{"formula": "NaLaZr2O6", "sg": "I-42m", "xc": "RPBE", "remark": "doubtful", "mean electron mass [electron masses]": 1.24}
{"formula": "baddeleyite-type TaNO", "case": "(001) plane strained biaxially by -4.5%, remaining dimensions unchanged", "xc": "PBE", "hole mass (harmonic mean over directions) [m_e]": 1.191, "energy relative to the unstrained cell [meV/atom]": 103.4, "mean in-plane stress, positive in tension [GPa]": -36.98}
{"formula": "Sn₇S₂Se₅", "sg": "R3̄m", "case": "in the Ge₇S₂Se₅ lattice", "xc": "PBE", "theoretical band gap [eV]": 0.0}
{"formula": "B2 PdAl", "xc": "r2SCAN", "energy of formation [eV per atom]": -0.9, "measured": "PdAl (phase not stated): formation enthalpy -180 kJ/mol"}
{"formula": "ordered In₀.₁₂₅Ga₀.₈₇₅Se", "sg": "P3m1", "xc": "PBE+D3(BJ)", "mean electron mass [electron masses]": 0.10}
{"formula": "LaH₂F", "sg": "P6/mmm", "case": "uniaxial strain ε = -2% along [112̄0]", "xc": "HSE06@PBE", "theoretical smallest direct gap [eV]": 3.202}
{"formula": "ZrPbPBr", "case": "two-dimensional (2D) nanosheet", "xc": "PBE", "density of states within about 0.2 eV of the Fermi level [states/eV per atom]": 0.388}
{"formula": "ordered AlP₀.₇₅Sb₀.₂₅", "sg": "Amm2", "xc": "PET-OMAD-S (machine-learned potential)", "energy of formation [eV per atom]": -0.4}
{"formula": "HfZr₂TiSi₈", "sg": "Cm", "xc": "PBEsol", "volume [Å³ per atom]": 16}
{"formula": "ZrCo6Ge4Si2", "sg": "P-6m2", "xc": "PET-OMat-S (machine-learned potential)", "shear modulus (Hill average) [GPa]": 101.2, "Young's modulus (Hill average) [GPa]": 255.2, "elastic constant C11 [GPa]": 300.0, "elastic constant C12 [GPa]": 96.38, "elastic constant C13 [GPa]": 96.19, "elastic constant C33 [GPa]": 447.2}
{"formula": "ordered PtIn₁.₂₅Ga₀.₇₅", "sg": "P4̄3m", "xc": "MACE-MPA-0 (machine-learned potential)", "remark": "without LO-TO splitting", "top optical phonon [cm⁻¹]": 173}
{"formula": "Bi₂Se₂Te", "case": "two-dimensional (2D) nanosheet, under an in-plane biaxial strain of +0.8%", "xc": "r2SCAN", "ionization potential [eV]": 6.1}
{"formula": "Ba₂SrPb₃O₉", "sg": "Pm", "xc": "r2SCAN", "remark": "doubtful", "volume [Å³ per atom]": 16}
{"formula": "AlZr", "sg": "P6̄m2", "xc": "r2SCAN", "remark": "without LO-TO splitting", "top optical phonon [cm⁻¹]": 305}
{"formula": "Si4Ge3C", "sg": "P-43m", "case": "+3% biaxial strain in the (111) plane, other dimensions held", "xc": "GFN1-xTB (tight binding)", "density of states within about 0.2 eV of the Fermi level [states/eV per atom]": 0.120, "energy relative to the unstrained cell [meV/atom]": 23.76, "mean in-plane stress, positive in tension [GPa]": 6.037}
{"formula": "zinc-blende InSb", "sg": "F-43m", "case": "-1.5% biaxial strain in the (001) plane", "xc": "PET-OMat-S (machine-learned potential)", "volume [Å³ per atom]": 36, "measured": "unstrained InSb (F-43m): volume 34.12 Å³/atom (diffraction)"}